First-principles data

* GeAsSe (space group Pnna, #52): vdW-DF-cx computed band gap Eg 1.2 eV
* MgZnO₂ (space group P4̄m2, #115): HSE06 computed band gap Eg 3.7 eV; vs expt.: MgZnO2 (alloy, P63mc): band gap = 4.5 eV (film)
* SbVC₂ (space group R3m, #160): LDA (remark: doubtful: the gap is so narrow that the bands may be crossed or inverted) computed band gap Eg 0.1 eV
* TiO2 (space group P3221): r2SCAN0 computed band gap Eg 6.1 eV; vs expt.: TiO2 (TiO2(B)): band gap = 3.0 eV (n-type)
* Hf₃SSe₅ (space group Cm, #8), 2D sheet, 1-layer-thick film: PBE+D3(BJ) computed band gap Eg 0.6 eV
* HfSnS₂Se₂ (space group Pm, #6), 2D sheet, 1-layer-thick film: HSE03 computed band gap Eg 0.0 eV
* TiGe₂O₆(0 0 1) surface (space group C2, #5), slab thickness = 17.3 Å: HSEsol computed band gap Eg 5.4 eV
* Sn₃SiO₈ (space group P2, #3): PBE0@PBE computed band gap Eg 4.2 eV
* fluorite-type nickel disilicide(1 1 1) surface, slab thickness = 12.4 Å: vdW-DF2 computed band gap Eg 0.0 eV
* NaLiAl₂S₄(112̄0) surface (space group P3m1, #156), slab thickness = 3.8 Å: PBE computed band gap Eg 3.1 eV
* NiPdGe (space group P6̄2m, #189): AM05 computed band gap Eg 0.0 eV
* NaYAsBr(112̄0) surface (space group R3m, #160), slab thickness = 16.5 Å: HSE06@PBE computed band gap Eg 2.3 eV
* MgZn₂O₃(0 1 0) surface (space group Imm2, #44), slab thickness = 4.9 Å: PBE computed band gap Eg 1.9 eV; vs expt.: MgZn2O3 (alloy, P63mc): band gap = 3.99 eV (film, optical transmission)
* Sn₂S₃Se (space group Cm, #8), 2D sheet, 4L: r2SCAN+D3(BJ)-ATM computed band gap Eg 1.1 eV
* B2NP (space group R3m), (11-20) surface, 5.8 Å film: HSEsol computed band gap Eg 2.0 eV
* Sn5Ge5H4, sheet, with Cl for the outermost H: PBE computed band gap Eg 0.0 eV